Computed values

DFT-HSE06 gives a (11-20)-oriented slab of ScTlGeCl6 (film thickness ~10 Å, plane indexed on the ordered lattice, Br replacing the outermost Cl atoms) an electron affinity of 3.06 eV.
DD-r2SCANH predicts that ordered Rb2S0.5Se0.5 (P4/mmm) has a calculated widest gap near the Fermi level of 4.041 eV and a calculated gap between filled and empty levels of 4.041 eV.
r2SCAN+rVV10 gives an iridium-for-zinc substitution in chalcopyrite ZnGeAs2 (on 1 of 8 sublattice sites) (remark: doubtful) a substitution energy of 1.53 eV.
DFT-r2SCAN predicts that Zr5Ag (P4/mmm) has a lattice constant a of 3.207 Å and a lattice constant c of 12.97 Å.
r2SCAN+SOC predicts that a platinum-for-copper substitution (site 3 of 4) in ordered Mg0.75Zn0.25Cu2 (Cm) (on 1 of 24 sublattice sites) has a density of states within about 0.4 eV of the Fermi level of 0.354 states/eV per atom.
DFT-PBEsol gives an aluminum-for-gallium substitution in Gd3GaO (C222) (on 1 of 6 sublattice sites) a density of states within about 0.4 eV of the Fermi level of 1.114 states/eV per atom, a net spin moment of the cell of 0.026 μB and a largest spin moment on one atom of 6.911 μB.
DFT-PBEsol predicts that CsThS2F (P21/m) (remark: without LO-TO splitting) has a top optical phonon of 448 cm-1.
HSE06+D3 gives a two-dimensional (2D) nanosheet of Sc2Se3 (P-3m1) (2L) a cleavage energy of 0.22 J/m2.
DFT-r2SCAN gives a (1 0 0) slab of trirutile-type Li2GeF6 (9.2 Å thick film) a surface energy of 0.96 J/m2.
DFT (LDA) gives an aluminum-for-zinc substitution in ordered Hf0.5Zr0.5Zn2 (F-43m) (on 1 of 16 sublattice sites) a density of states within about 0.4 eV of the Fermi level of 0.935 states/eV per atom.
DFT-r2SCAN predicts that a tantalum-for-vanadium substitution (site 2 of 2) in NbV4B6 (Cmmm) (on 1 of 16 sublattice sites) (remark: doubtful: it includes the strain energy of another functional's geometry) has a substitution energy of 0.28 eV.
DFT-HSE06 gives a neutral Au vacancy in CaAuBi (Cmc21) (24-atom cell) (remark: doubtful: the average over energy may be far from the value at the Fermi level itself, and can even change the other way) a density of states within about 0.4 eV of the Fermi level of 0.133 states/eV per atom.
vdW-DF predicts that a (1 0 0) slab of SrScPd2Al (I-4m2) (8.5 Å thick film) (remark: doubtful: it includes the strain energy of another functional's geometry) has a surface energy of 1.08 J/m2.
PET-OMAD-S (machine-learned potential) gives Cd2Mg3ZnS6 (Pm) a bulk modulus of 60 GPa.
DFT-PBEsol predicts that a silver-for-palladium substitution (site 1 of 5) in MgVPd14 (P4/mmm) (on 1 of 28 sublattice sites) has a substitution energy of 0.09 eV.
DFT-r2SCAN gives Rb2MnHgCl6 (Fm-3m) (remark: not the ground state) a mean electron mass of 0.28 m_e.
DFT-r2SCAN predicts that a carbon-for-phosphorus substitution in Ni5ZnP (P4/mmm) (on 1 of 4 sublattice sites) has a lattice constant a of 3.522 Å, a lattice constant c of 6.182 Å, a mean distance from the doped site to its 8 nearest neighbours of 2.082 Å and a change in volume per atom of -2.520 %.
DFT-r2SCAN gives a copper-for-cobalt substitution (next to 5 Co, 1 Ru and 8 Si) in RuCo4Si5 (P4/mmm) (on 1 of 16 sublattice sites) (remark: doubtful) a substitution energy of 0.10 eV.
DFT (LDA) predicts that ScRu2Bi (Fm-3m) has a density of states within about 0.2 eV of the Fermi level of 0.170 states/eV per atom.
PET-MAD-S 1.6+D3(BJ) (machine-learned potential) predicts that In2Se5 (Cc) has an energy of formation of -0.47 eV/atom.
DFT-PBEsol gives a (11-20) slab of W4Mo3 (R3m) (11.1 Å thick film) a density of states within about 0.2 eV of the Fermi level of 0.764 states/eV per atom.
r2SCAN+SOC gives a (10-10) slab of Sc2RuAl3 (P63/mmc) (9.1 Å thick film) (remark: doubtful: it includes the strain energy of another functional's geometry) a surface energy of 1.50 J/m2.
vdW-DF-C09 predicts that an iron-for-bismuth substitution in Sr3BiO6 (R-3) (on 1 of 4 sublattice sites) has a density of states within about 0.4 eV of the Fermi level of 0.937 states/eV per atom, a spin polarisation near the Fermi level of 6.29 %, a net spin moment of the cell of 2.114 μB and a largest spin moment on one atom of 2.324 μB.
vdW-DF3-opt2 gives Bi2Te2S (C2/m) a volume of 31.4 Å³/atom. Experiment gives Bi2Te2S (R-3m) a volume of 32.29 Å³/atom (diffraction).
DFT-r2SCAN predicts that an indium-for-silicon substitution in Sc2Co3Si (P63/mmc) (on 1 of 6 sublattice sites) has a substitution energy of 2.39 eV.
r2SCAN+D4 gives a (1 0 0) slab of Rb2K2OBr2 (I4/mmm) (10.3 Å thick film) a surface energy of 0.25 J/m2.
r2SCAN+D3(BJ) gives a neutral chlorine vacancy (site 1 of 2) in RuCl2Br (Cc) (32-atom supercell) a mean outward shift of the defect site's first shell of neighbours of 0.056 Å and a largest shift of a host atom of 0.086 Å.
DFT-HSE06 gives a (11-20) slab of RbNaTlBi (R3m) (5.3 Å thick film) a surface energy of 0.20 J/m2.
DFT-PBEsol predicts that a (1 0 0) slab of CaAg2Ga2 (P4/nmm) (6.4 Å thick film) has a work function of 3.73 eV.
DFT-r2SCAN gives a (1 1 0) slab of HfTiPdCu (P4mm) (9.1 Å thick film) a mean distance to the nearest neighbour of 2.603 Å, a distance between the film's outermost nuclei of 6.867 Å and a shortest distance between two atoms of 2.510 Å.
DFT-r2SCAN gives a neutral Pd-on-S antisite in PdPS (P213) (24-atom cell) a density of states within about 0.4 eV of the Fermi level of 0.431 states/eV per atom.
DFT-r2SCAN gives Ag2B2SSe3 (C2) an energy of formation of -0.18 eV/atom.